{"formula": "GaAl2P2As", "sg": "P3m1", "case": "(11-20) surface, 5.9 Å film", "xc": "r2SCAN meta-GGA", "remark": "doubtful: it includes the strain energy of another functional's geometry", "surface energy σ [J/m^2]": 0.97}
{"formula": "Cu (copper)", "case": "(111) slab, t ≈ 10 Å, outermost Cu atoms replaced with Au", "xc": "DFT (PBE)", "remark": "doubtful", "workfunction [eV]": 4.89}
{"formula": "Bi2O2Se", "sg": "I4/mmm", "case": "(101) surface, 7.4 Å film", "xc": "DFT (PBEsol)", "nearest-neighbor distance averaged over all atoms [Å]": 2.309, "separation of the film's two opposite outermost atomic planes [Å]": 5.792, "shortest interatomic distance [Å]": 2.152}
{"formula": "MgI2 (magnesium diiodide)", "case": "neutral iodine vacancy defect (VI) in a sheet, 36 atoms per supercell", "xc": "HSE06 hybrid DFT", "CBM depth below vacuum [eV]": 3.07}
{"formula": "PtPdSi2 (platinum palladium silicide)", "sg": "Pmc21", "case": "neutral boron at an interstitial site (B_i), 32 atoms per supercell, pure elements as reference", "xc": "DFT (PBE)", "energy of formation [eV]": 2.57}
{"formula": "ordered In0.5Ga0.5As", "sg": "Pmn21", "case": "(100) facet, 8.3 Å thick film", "xc": "DFT (PBE)", "remark": "doubtful: it includes the strain energy of another functional's geometry", "surface energy σ [J/m^2]": 0.50}
{"formula": "CrB4", "sg": "Immm", "case": "V substituting for Cr, 16.7% V", "xc": "DFT (PBEsol)", "unit cell dimension a [Å]": 2.834, "b-axis length [Å]": 4.731, "lattice constant c [Å]": 5.483, "doped-site bond distance d_avg, averaged over the 12 nearest neighbours [Å]": 2.171, "relative change in volume per atom [%]": 0.965}
{"formula": "LaTe3", "sg": "Cmcm", "case": "sheet, 2 layers", "observed": "LaTe3 (Cmcm): work function 4.7 eV (film, 20 nm, (010) face, Kelvin probe force microscopy immediately after exfoliation)", "xc": "PBE+D3(BJ)", "workfunction [eV]": 4.99}
{"formula": "zinc-blende SiGe", "sg": "F-43m", "case": "(110) surface, 11.9 Å film, hydrogen-capped", "xc": "SCAN", "VBM depth below vacuum [eV]": 4.71}
{"formula": "LiRhAl2 intermetallic", "sg": "Fm-3m", "case": "neutral rhodium vacancy defect (VRh), 32 atoms per supercell, pure elements as reference", "xc": "DFT (PBEsol)", "energy of formation [eV]": 3.18}
{"formula": "ordered InOCl0.5Br0.5", "sg": "Pmm2", "case": "atomically thin sheet, 2-layer slab", "xc": "DFT-LDA", "theoretical electronic band gap [eV]": 2.09}
{"formula": "SnSi2Ge3", "sg": "P3m1", "case": "(11-20) facet, 6.2 Å thick hydrogen-passivated film", "xc": "DFT (PBE)", "VBM depth below vacuum [eV]": 4.74}